Formula & Space group & Case & Functional & Remark & Result & observed \\
\hline
monoclinic RuPt5 intermetallic & #12 & at a pressure of 16 GPa & LDA & - & density of states within about 0.2 eV of the Fermi energy 1.381 states/eV per atom & - \\
orthorhombic CoNi intermetallic & #62 & - & OFR2 & - & density of states within about 0.2 eV of the Fermi energy 0.821 states/eV per atom; spin polarisation of the electronic states near the Fermi level -67.30 %; maximum local spin moment 1.792 Bohr magnetons & CoNi (alloy, Fm-3m): ordered moment 1.8 μB (for Co, neutron diffuse scattering) \\
trigonal yttrium zirconium oxide (Y2ZrO3) & #164 & - & optB86b-vdW & - & density of states within about 0.2 eV of the Fermi energy 0.408 states/eV per atom & - \\
tetragonal iron titanium silicide (Fe4TiSi3) & #123 & -1% equibiaxial strain in (001) & PBEsol & - & density of states within about 0.2 eV of the Fermi energy 0.249 states/eV per atom; strain energy Es 3.678 meV per atom; average in-plane stress (tensile positive) -5.401 GPa & - \\
monoclinic PdAuCu3 intermetallic & #15 & - & HSE06 & - & density of states within about 0.2 eV of the Fermi energy 0.225 states/eV per atom & - \\
orthorhombic MgPt4Ni2Pd2 intermetallic & #44 & - & r²SCAN+rVV10 & - & density of states within about 0.2 eV of the Fermi energy 0.663 states/eV per atom; spin polarisation of the electronic states near the Fermi level -30.40 %; maximum local spin moment 1.026 Bohr magnetons & - \\
orthorhombic TiTaCo4Pt2 intermetallic & #25 & - & BEEF-vdW & - & density of states within about 0.2 eV of the Fermi energy 0.626 states/eV per atom; spin polarisation of the electronic states near the Fermi level -79.21 %; maximum local spin moment 1.207 Bohr magnetons & - \\
orthorhombic TaMoIr2Co4 intermetallic & #38 & - & r2SCAN & - & density of states within about 0.2 eV of the Fermi energy 0.440 states/eV per atom; spin polarisation of the electronic states near the Fermi level -7.36 %; arithmetic mean of the Voigt and Reuss shear moduli 140.0 GPa; Hill Young's modulus EH 356.2 GPa; maximum local spin moment 1.238 Bohr magnetons; Poisson's ratio (Voigt–Reuss–Hill average) 0.273 & - \\
trigonal HfTa2SiC4 & #156 & keeping the HfTi2SiC4 lattice & AM05 & - & density of states within about 0.2 eV of the Fermi energy 0.186 states/eV per atom & - \\
orthorhombic Ru3CoAgAl4 intermetallic & #42 & - & SOGGA11 & doubtful: the average over energy may be far from the value at the Fermi level itself, and can even change the other way & density of states within about 0.2 eV of the Fermi energy 0.794 states/eV per atom & - \\
tetragonal MoCo2Ti intermetallic & #139 & - & PBEsol & - & density of states within about 0.2 eV of the Fermi energy 1.118 states/eV per atom; mean Fermi speed 3.360 10⁵ m/s & - \\
orthorhombic plutonium cobalt carbide (PuCoC2) & #38 & +0.75% equibiaxial strain in (001) & vdW-DF2 & - & density of states within about 0.2 eV of the Fermi energy 1.437 states/eV per atom; mean Fermi speed 0.888 10⁵ m/s; spin polarisation of the electronic states near the Fermi level 91.03 %; maximum local spin moment 5.053 Bohr magnetons & - \\
BaYCu2Ga2 & P-3m1 & - & vdW-DF3-opt2 & - & density of states within about 0.2 eV of the Fermi energy 0.737 states/eV per atom & - \\
9R Cu & - & - & OFR2 & - & density of states within about 0.2 eV of the Fermi energy 0.305 states/eV per atom; mean Fermi speed 10.10 10⁵ m/s & - \\
Au6NiBi & P4/mmm & on the lattice of Pd6NiBi & AM05 & - & density of states within about 0.2 eV of the Fermi energy 0.359 states/eV per atom & - \\
rhombohedral bismuth vanadium fluoride (BiVF6) & #148 & - & AM05 & - & density of states within about 0.2 eV of the Fermi energy 0.946 states/eV per atom; spin polarisation of the electronic states near the Fermi level 100 %; maximum local spin moment 1.507 Bohr magnetons & - \\